DFT results

In experiments on CoTi (Pm-3m), the shear modulus is 54 GPa, the Young's modulus is 143 GPa, the C11 is 203 GPa (rectangular parallelepiped resonance), the C12 is 129 GPa (rectangular parallelepiped resonance) and the C44 is 68 GPa (rectangular parallelepiped resonance).
Task: estimate the EAM (force field) result for B2 CoTi (space group #221).
Answer: Hill-averaged shear modulus GH 29.98 GPa, VRH Young's modulus 83.49 GPa, single-crystal elastic constant C11 132.6 GPa, single-crystal elastic constant C12 127.3 GPa, single-crystal elastic constant C44 87.65 GPa and Poisson's ratio (Voigt–Reuss–Hill average) 0.392

Task: estimate the PBEsol result for Na6SbBi (space group #187) ([0001] axis strained uniaxially by +1%) (remark: without LO-TO splitting).
Answer: maximum zone-center phonon frequency (no LO-TO splitting) 189 cm^-1

Experiment gives unstrained Cs2LiIrC6N6 (Fm-3m) a volume of 19.25 Å³/atom (diffraction).
Q: What does LDA give for Cs2LiIrC6N6 (space group #225) (under biaxial strain of +3.6% in the (001) plane)?
A: The atomic volume is 19.0 Å3/atom.

In experiments on SrTiO3 (Pm-3m), the volume is 11.91 Å³/atom (diffraction).
Task: estimate the PBEsol result for SrTiO3 (space group #127).
Answer: atomic volume 11.8 Å3/atom

Experiment gives GaN (F-43m) a Young's modulus of 293 GPa (film, Berkovich nanoindentation). Experiment gives GaN (P63mc) at ambient pressure a shear modulus of 118 GPa.
Q: What does PBEsol give for β-GaN (at p = 10 GPa)?
A: The Hill-averaged shear modulus GH is 107.3 GPa, the VRH Young's modulus is 278.6 GPa and the H − H(P63/mmc) is -214.1 meV atom⁻¹.

Task: estimate the vdW-DF2 result for NaScHf2O6 (space group #25) (at p = 4.5 GPa).
Answer: calculated VBM–CBM gap 2.79 eV

Task: estimate the PET-MAD-S 1.6+D3(BJ) (machine-learned potential) result for ZrPtSe4 (space group #13) (under biaxial strain of +0.5% in the (100) plane).
Answer: atomic volume 23.6 Å3/atom

Task: estimate the PET-MAD-S 1.6 (machine-learned potential) result for RuCuAl (space group F-43m) (-1.5% biaxial strain in the (111) plane).
Answer: lowest Γ-point phonon frequency excluding acoustic modes (imaginary reported as negative) 206.3 cm^-1

Task: estimate the EAM (force field) result for Al (space group #225) ([111] axis strained uniaxially by -1%).
Answer: energy relative to the unstrained structure 0.489 meV atom⁻¹ and σ (uniaxial, tension positive) -1.003 GPa

Task: estimate the r2SCAN result for AlTaO4 (space group #36) (under biaxial strain of +0.75% in the (001) plane) (remark: doubtful).
Answer: conduction-band effective mass 2.14 m_e

Task: estimate the r2SCAN result for SrCaPt10 (space group #191).
Answer: formation enthalpy -0.59 eV atom⁻¹

Task: estimate the PBE+D3(BJ) result for HgSnSe3 (space group #156) (+3.6% uniaxial deformation along [11-20], cell otherwise fixed).
Answer: average nearest-neighbor distance 2.724 angstrom, smallest first-neighbour distance of tin 2.748 angstrom and longest Sn bond length in the first coordination shell 2.864 angstrom

As measured, LiAg2In (Fm-3m) has a volume of 17.72 Å³/atom (diffraction).
Task: estimate the PBE result for Heusler LiAg2In (space group Fm-3m).
Answer: atomic volume 18.4 Å3/atom

Task: estimate the PBEsol result for Sc2O3 (space group #167) (lattice parameters set to Ga2O3 values).
Answer: average nearest-neighbor distance 1.938 angstrom and average Sc-site bond length (6 nearest neighbors) 2.006 angstrom

Task: estimate the HSE03 result for Ta3VO10 (space group #38) (sheared by +4.5% between the [001] and [100] axes).
Answer: calculated VBM–CBM gap 3.05 eV

Task: estimate the LDA result for TaNbMo3Mn (space group R3m).
Answer: N(E) within ~0.2 eV of EF 1.314 states/eV per atom, spin polarization near the Fermi level 7.68 % and largest atomic spin magnetic moment 0.779 μB

Task: estimate the SevenNet-0 (machine-learned potential) result for MgFeGe (space group P-62m).
Answer: single-crystal elastic constant C44 41.28 GPa, Poisson's ratio (Voigt–Reuss–Hill average) 0.325, longitudinal acoustic velocity (polycrystalline average) 4.831 km s⁻¹, shear sound speed (polycrystalline) 2.458 km s⁻¹ and Debye temperature from elastic constants 332.2 K

Q: What does vdW-DF give for LaTiO3 (space group I4/mcm)?
A: The formation enthalpy is -3.48 eV atom⁻¹.

Task: estimate the LDA result for Ta3WC4 (space group C2/c).
Answer: unit-cell edge length a 10.76 angstrom, cell length b 6.237 angstrom, cell parameter along the c axis 5.388 angstrom, density ρ 15.09 g cm⁻³, average nearest-neighbor distance 2.184 angstrom and β angle of the conventional unit cell 109.5 °

Task: estimate the PBEsol result for Hf3GeO8 (space group #25).
Answer: atomic volume 10.7 Å3/atom

Q: What does HSE06 give for Li4ZrCO6 (space group C2) (at 16 GPa)?
A: The calculated minimum vertical band gap is 6.162 eV.

Q: What does PBE+D3(BJ) give for Mo2TeS3 (space group #8) (+3% uniaxial deformation along [001], cell otherwise fixed)?
A: The hole conductivity effective mass (directional harmonic mean) is 0.860 m_e, the energy relative to the unstrained structure is 9.238 meV atom⁻¹ and the σ (uniaxial, tension positive) is 5.276 GPa.

Q: What does SevenNet-0 (machine-learned potential) give for HfTiO4 (space group Pmmn)?
A: The atomic volume is 10.7 Å3/atom.

Q: What does SCAN give for TaBGe2 (space group #156)?
A: The atomic volume is 16.7 Å3/atom.